Computed values

CsTmZnTe3 (Cmcm, #63)
functional: revTPSS
volume: 35.7 Å³ per atom
expt.: volume 34.86 Å³/atom (153 K, diffraction)

Sm-211 (BaSm2CuO5)
functional: BLYP
volume: 15.5 Å³ per atom
expt.: volume 14.42 Å³/atom (diffraction)